Calculations on Co₃IrTaW (space group R3m) with HSE06 yield a lowest optical-branch frequency at the BZ center (negative for an imaginary mode) of -46.48 cm-1.
Calculations on AlPt₄ (space group I4/m) with PET-OMat-S (machine-learned potential) yield a mean atomic volume of 15.3 Å3/atom.
With SevenNet-0 (machine-learned potential), we obtain for C₂ScTa (space group Pmmn) (uniaxially strained by -3% along [100]) a mean atomic volume of 11.8 Å3/atom.
With OFR2, we obtain for Cr₂N₅TiW₂ (space group P3m1) a density of states N(E) averaged over approximately E_F ± 0.2 eV of 0.512 states/eV per atom, a spin polarization ratio near the Fermi energy of 57.26 % and a highest spin moment of any atom of 1.389 μ_B.
With LDA+SOC, we obtain for As₂SSe₂ (space group C2/m) (at 2 GPa) an average electron effective mass of 0.12 m_0.
Calculations on Mg2ZrTiO6 (space group R3) (+1% biaxial strain in the (11-20) plane) with HSE06+BSE yield an electron–hole binding energy of the lowest direct excitonic state of 1.090 eV, an E_opt (first bright exciton) of 4.449 eV, a threshold energy for strong absorption (10 per micrometer) of 4.418 eV, a 589 nm reflectivity of 14.24 % and a n(589 nm) of 2.212.
Calculations on AmO₂ (space group P4₂/mnm) with HSE06 (remark: doubtful) yield a computed bandgap energy of 1.12 eV.
Calculations on In3GaAl2Sb6 (space group Pmm2) with PET-MAD-S 1.6 (machine-learned potential) yield a lowest optical-branch frequency at the BZ center (negative for an imaginary mode) of 35.55 cm-1.
Calculations on Fe₄PdPt (space group F-43m) (parallel spin alignment) with AM05 yield a density of states N(E) averaged over approximately E_F ± 0.2 eV of 0.809 states/eV per atom and a highest spin moment of any atom of 2.326 μ_B.
Calculations on RuY (space group Pm-3m) with M11-L yield a density of states N(E) averaged over approximately E_F ± 0.2 eV of 0.583 states/eV per atom and a mean Fermi velocity ⟨v_F⟩ of 7.835 10⁵ m/s.
Calculations on Cd₂Cu₂MgO₅ (space group Cm) with HSE06 (remark: not the ground state) yield a total magnetic moment per atom of 0.20 μB/atom.
With PBEsol, we obtain for CaO₃Se (space group P2₁/c) a computed E_g (direct) of 4.416 eV.
Calculations on HfNb₂P (space group Cmcm) (at 10 GPa) with MACE-MPA-0 (machine-learned potential) yield a mean atomic volume of 16.5 Å3/atom.
Experimentally, Mn2Np (Laves phase, Fd-3m) has a saturation moment per atom of 0.133 μB (polycrystal, 5 K, extrapolated to saturation). With PBEsol, we obtain for Mn₂Np (space group Fd-3m) (remark: doubtful: the run may have ended in a false, metastable or unconverged electronic or spin state) a total magnetic moment per atom of 0.52 μB/atom.
Calculations on ScGaAlN3 (space group P3m1) (+3.6% shear strain between [0001] and [11-20]) with PBEsol (remark: without LO-TO splitting) yield a highest-frequency Γ mode without LO–TO splitting of 705 cm-1.
With PBEsol, we obtain for Zr2Ta2C3 (space group C2/m) an incompressibility of 230 GPa.
With r²SCAN+D3(BJ), we obtain for C₄H₆S₄ (space group P2₁/c) an arithmetic mean of the Voigt and Reuss shear moduli of 5.93 GPa, an isotropic Young's modulus in the Voigt–Reuss–Hill (VRH) scheme of 15.29 GPa and a Poisson's ratio (Hill) of 0.290.
With PBEsol, we obtain for Rh₂Si₂U (space group P4/nmm) an E_form of -0.76 eV per atom.
Calculations on F₆GeIr (space group P-3) with SevenNet-0 (machine-learned potential) yield a mean atomic volume of 14.0 Å3/atom.
Calculations on ordered AlP₀.₁₂₅As₀.₃₇₅Sb₀.₅ (space group C2) (uniaxially strained by -1.5% along [010]) with r2SCAN yield a cell parameter a of 8.396 Å, a length of lattice vector b of 11.57 Å, a c lattice constant of 8.400 Å, a calculated density of 3.902 g/cm^3, an average distance from each atom to its closest neighbor of 2.491 Å and a minimum distance from Sb to its nearest neighbors of 2.646 Å.
Calculations on Cs2N2F (space group C2/m) with r2SCAN yield a Cs-site bond length averaged over the 8 nearest neighbours of 3.169 Å.
In the lab, unstrained InSe (P63/mmc) shows a highest zone-centre phonon of 227 cm⁻¹ (micro-Raman at room temperature). Calculations on beta-InSe (+1% (0001) biaxial strain) with r²SCAN+D3(BJ) (remark: without LO-TO splitting) yield a highest-frequency Γ mode without LO–TO splitting of 225 cm-1.
Calculations on BaP₁₀Si₇ (space group P1) with SCAN yield a harmonic average of the effective mass of holes over crystal directions of 1.240 m_0.
With r2SCAN, we obtain for C₂PSiTa₄ (space group P-6m2) a calculated density of 12.27 g/cm^3, an average distance from each atom to its closest neighbor of 2.312 Å, a cell parameter a of 3.275 Å, a c lattice constant of 11.75 Å and a Ta-site bond length averaged over the 3 nearest neighbours of 2.220 Å.